Simulation summary

Q: What does PET-MAD-S 1.6 (machine-learned potential) give for Al2 As1 Ga4 P5 in Pmm2?
A: The frequency of the lowest Γ-point optical mode (negative values denote imaginary frequencies) is 63.13 1/cm.

Q: What does MACE-MPA-0 (machine-learned potential) give for Ag2 Al3 In1 in Fmm2?
A: The frequency of the lowest Γ-point optical mode (negative values denote imaginary frequencies) is 49.77 1/cm.

Task: estimate the DFT (r2SCAN) result for an isolated sheet of Bi1 Ge1 Sb1 Te4 (+3% uniaxial strain along a shortest lattice vector).
Answer: calculated Eg (direct) 0.571 eV

Task: estimate the rev-vdW-DF2 result for gallium nitride in P-6m2.
Answer: isotropic shear modulus μ (Hill approximation) 44.51 GPa, E_VRH 113.9 GPa, elastic stiffness coefficient c11 402.3 GPa, elastic stiffness coefficient c12 206.3 GPa and elastic stiffness coefficient c13 18.29 GPa
When GaN (P63mc) is measured, the shear modulus is 118 GPa and the Young's modulus is 320 GPa.

Task: estimate the SevenNet-l3i5 (machine-learned potential) result for C1 O4 Si1 in I4_1md (remark: without LO-TO splitting).
Answer: maximum zone-center phonon frequency (no LO-TO splitting) 2543 1/cm

Task: estimate the DFT (PBE) result for Al3P2As in P3m1.
Answer: theoretical density 2.776 g/cm³, ⟨dNN⟩ 2.399 Å, a 3.945 Å, length of lattice vector c 9.667 Å and ⟨dNN⟩ (Al site, 4-fold coordination) 2.417 Å

Q: What does PET-OMAD-S (machine-learned potential) give for N5 Nb2 Ta2 V1 in Imm2?
A: The mean atomic volume is 10 Å^3/atom.

Task: estimate the SevenNet-0 (machine-learned potential) result for CrFe2Si in Fm-3m.
Answer: E_form -0.4 eV per atom

Task: estimate the DFT (r2SCAN) result for O6 Ru1 Sn1 Sr2 in P4/mmm (remark: doubtful).
Answer: net magnetic moment μ 0.2 Bohr magnetons per atom

Task: estimate the DFT (PBE) result for As1 Ga1 In1 Sb1 in Pmm2.
Answer: mean atomic volume 30 Å^3/atom

Task: estimate the GFN1-xTB (tight binding) result for Bi2Se3 in Pnma (-4.5% biaxial strain in the (010) plane).
Answer: mean atomic volume 24 Å^3/atom
In the lab, unstrained Bi2Se3 (Pnma) shows a volume of 28.11 Å³/atom (diffraction).

Task: estimate the rev-vdW-DF2 result for As1 Mn3 Ni3 P2 in P-6 (-2.4% biaxial strain in the (0001) plane).
Answer: N(E) within ~0.2 eV of EF 0.561 states/eV per atom, electron spin polarization in an energy window around EF -55.70 % and largest local spin magnetic moment μ_spin 2.223 μ_B

Task: estimate the DFT (PBEsol) result for S5 Se2 Te1 Ti4 in Cm.
Answer: E_form -1.2 eV per atom

Q: What does DFT (PBEsol) give for Al1 Au1 Fe1 Mn1 in F-43m?
A: The largest local spin magnetic moment μ_spin is 3.087 μ_B, the Poisson's ratio (Voigt–Reuss–Hill average) is 0.352, the polycrystalline longitudinal sound velocity is 4.937 km/s, the polycrystalline transverse sound velocity is 2.359 km/s and the θD from elastic constants is 332.1 K.

Q: What does DFT (PBEsol) give for 211 MAX phase Zr2AlC (+0.5% uniaxial strain along [0001])?
A: The N(E) within ~0.2 eV of EF is 0.338 states/eV per atom, the E(ε) − E(0) is 0.252 meV/atom and the uniaxial stress σ (positive in tension) is 1.044 GPa.

Q: What does HSE03 give for K2 Ni1 O2 in I4/mmm?
A: The calculated band-gap energy is 3.3 eV.